Calculated properties

crystal	space group	system	theory	result	experiment
Fe-Co compound Fe2Co5	-	thin film exposing the (100) face, about 8 Å thick ({310} on the underlying cubic axes), with Ru for the outermost Fe	PBE	average nearest-neighbor distance 2.436 Å; thickness t measured between outermost atomic centres 7.071 Å; nearest-neighbour distance from a substitution site to the rest of the slab 2.532 Å	-
ordered Ga0.75Al0.25As	Pmm2	In_Ga (site 2 of 2), 1 in 12	HSE06@PBE	theoretical widest band gap in the vicinity of the Fermi level 1.375 eV; theoretical energy gap between occupied and unoccupied states 1.375 eV	Ga0.75Al0.25As (alloy, F-43m): band gap = 1.81 eV (film, 300 K, direct, reflectivity)
orthorhombic tridymite (silicon(IV) oxide)	C2221	-	r²SCAN	theoretical Eg 6.08 eV	SiO2 (phase not stated): band gap = 9.0 eV (300 K)
Zn2STe	P3m1	-	r²SCAN	lattice parameter along the a axis 4.076 Å; unit-cell edge length c 13.31 Å	-
lanthanum copper silicide (LaCu2Si2)	I4/mmm	Pd_Cu, 25% Pd	r²SCAN	lattice parameter along the a axis 4.182 Å; unit-cell edge length c 9.943 Å; mean dopant-site bond length (CN = 4) 2.465 Å; lattice volume change on a per-atom basis 2.108 %	-
titanium iridium oxide (TiIrO4)	Cmmm	(0 1 0) surface plane, 6.5 Å film	RPBE	density of electronic states g(E) within roughly 0.2 eV on either side of the Fermi level 0.621 states/eV per atom	-
tetragonal YOF	P4/nmm	-	PBEsol	theoretical minimum direct energy gap 5.289 eV	YOF (R-3m): band gap = 7.2 eV (powder)
ordered Hf0.5Zr0.5O2 (1 1 0)	I41/a	5.3 Å film	HSE06@PBE	theoretical Eg 4.70 eV	-
SbNbSe4	P2/m	sheet, 3 layers	PBE	density of electronic states g(E) within roughly 0.2 eV on either side of the Fermi level 0.192 states/eV per atom	-
chalcopyrite LiInTe2	I-42d	Ga substituting for In, 1 in 8	PBEsol	substitution energy E_sub 0.02 eV	-
CuAu-ordered Al0.5Ga0.5N	-	-	PBE	density 4.625 g/cm^3; average nearest-neighbor distance 1.923 Å; average distance from Al to its 4 nearest neighbors 1.907 Å; average distance from Ga to its 4 nearest neighbors 1.969 Å	-
ordered GaAs0.5Sb0.5 (0 1 0)	Pmc21	21.9 Å film	PBE	γ_surf 0.39 J m⁻²	-
α-zirconium monosilicide	-	-	PBE	density of electronic states g(E) within roughly 0.4 eV on either side of the Fermi level 0.320 states/eV per atom	-
cesium cadmium lead fluoride (Cs2CdPbF6)	Fm-3m	V_Cd^{0}, 40-atom cell, from the pure elements	MACE-MPA-0 (machine-learned potential)	formation energy E_f 4.36 eV	-
cubic rhenium(VI) oxide	-	W_Re, 1 in 8	r²SCAN	lattice parameter along the a axis 3.752 Å; mean dopant-site bond length (CN = 6) 1.892 Å; lattice volume change on a per-atom basis 0.456 %	-
KScBr4	Cmmm	-	MACE-MPA-0 (machine-learned potential)	atomic volume 38.3 Å3/atom	-